VP (space group I41md), on the lattice of WP / PET-OMat-S (machine-learned potential) / lowest optical phonon at the zone centre (negative if imaginary) 191.4 cm⁻¹
chalcopyrite InAgTe2 / PET-OMat-S (machine-learned potential) (remark: without LO-TO splitting) / top optical phonon 153 cm⁻¹ [experiment: highest zone-centre phonon = 168 cm⁻¹ (far-infrared reflectivity)]